{"compound": "cadmium zinc oxide (CdZnO2)", "space_group": "P3m1", "method": "GGA-PBEsol", "volume [Å³ per atom]": 13.9}
{"compound": "Co-Ag compound CoAg", "space_group": "P-6m2", "method": "GGA-PBEsol", "volume [Å³ per atom]": 13.8}
{"compound": "nickel zinc titanium oxide (NiZnTi2O6)", "space_group": "R3", "system": "-3% uniaxial strain along [1-100]", "method": "rigid-ion Morse (force field)", "volume [Å³ per atom]": 10.2}
{"compound": "Fe-Ir compound FeIr3", "space_group": "Pm-3m", "method": "revPBE", "remark": "not the ground state", "volume [Å³ per atom]": 14.2}
{"compound": "Lu2Bi2AsCl", "space_group": "P3m1", "system": "at 3 GPa", "method": "r2SCAN+D3(BJ)", "volume [Å³ per atom]": 26.2}
{"compound": "α-molybdenum(VI) oxide", "method": "DFT-LDA", "volume [Å³ per atom]": 11.9, "measured": "volume 12.68 Å³/atom (diffraction)"}
{"compound": "Ag4Cu3Al3", "space_group": "Amm2", "system": "at 10 GPa", "method": "PET-MAD-S 1.6 (machine-learned potential)", "volume [Å³ per atom]": 13.7}
{"compound": "TiSi4C5", "space_group": "I-4m2", "method": "PET-OMat-S (machine-learned potential)", "volume [Å³ per atom]": 11.0}
{"compound": "LaNaTa2O7", "space_group": "I-4m2", "method": "GGA-PBEsol", "volume [Å³ per atom]": 14.6}
{"compound": "titanium nitride", "method": "DFT-LDA", "volume [Å³ per atom]": 9.2, "measured": "volume 9.49 Å³/atom (diffraction)"}
{"compound": "Si5C3", "space_group": "P-43m", "system": "+1.5% biaxial strain in the (001) plane", "method": "Tersoff (force field)", "volume [Å³ per atom]": 12.7}
{"compound": "tetragonal perovskite PTO", "system": "at 16 GPa", "method": "MACE-MPA-0+D3(BJ) (machine-learned potential)", "volume [Å³ per atom]": 11.5, "measured": "PbTiO3 (P4mm) at ambient pressure: volume 12.66 Å³/atom (90 K, diffraction)"}
{"compound": "Cd2SSe", "space_group": "P-4m2", "method": "r²SCAN", "volume [Å³ per atom]": 27.2}
{"compound": "Zr3Si3N8", "space_group": "R-3m", "method": "PET-MAD-S 1.6 (machine-learned potential)", "volume [Å³ per atom]": 11.1}
{"compound": "wurtzite magnesium telluride", "space_group": "P63mc", "system": "+1% biaxial strain in the (0001) plane", "method": "PET-OMat-S (machine-learned potential)", "volume [Å³ per atom]": 34.9, "measured": "unstrained MgTe (P63mc): volume 32.42 Å³/atom (diffraction)"}
{"compound": "zinc gold scandium oxide (ZnAuScO4)", "space_group": "R3m", "method": "MACE-MPA-0 (machine-learned potential)", "volume [Å³ per atom]": 13.0}
{"compound": "Lu", "space_group": "P63/mmc", "system": "-0.75% uniaxial strain along [0001]", "method": "PET-OMAD-S (machine-learned potential)", "volume [Å³ per atom]": 26.9, "measured": "unstrained Lu (P63/mmc): volume 29.50 Å³/atom (diffraction)"}
{"compound": "TaNbCN", "space_group": "P3m1", "system": "at 7.5 GPa", "method": "GGA-PBE", "volume [Å³ per atom]": 10.6}
{"compound": "Nb2CN", "space_group": "P-3m1", "system": "-1% biaxial strain in the (0001) plane", "method": "LAK", "volume [Å³ per atom]": 11.0}
{"compound": "B2 HfPt", "space_group": "Pm-3m", "method": "rSCAN", "volume [Å³ per atom]": 18.1, "measured": "volume 16.85 Å³/atom (diffraction)"}
{"compound": "NiAs-type vanadium monosulfide", "method": "GGA-PBE", "volume [Å³ per atom]": 13.3, "measured": "volume 14.21 Å³/atom (diffraction)"}
{"compound": "In2SbBr", "space_group": "P-6m2", "method": "PBE+D3(BJ)", "volume [Å³ per atom]": 40.8}
{"compound": "lanthanum manganese iridium germanide (La2Mn3Ir3Ge4)", "space_group": "P2/m", "method": "GGA-PBEsol", "volume [Å³ per atom]": 16.8}
{"compound": "MgTiGeO5", "space_group": "Amm2", "method": "rigid-ion Morse (force field)", "volume [Å³ per atom]": 11.2}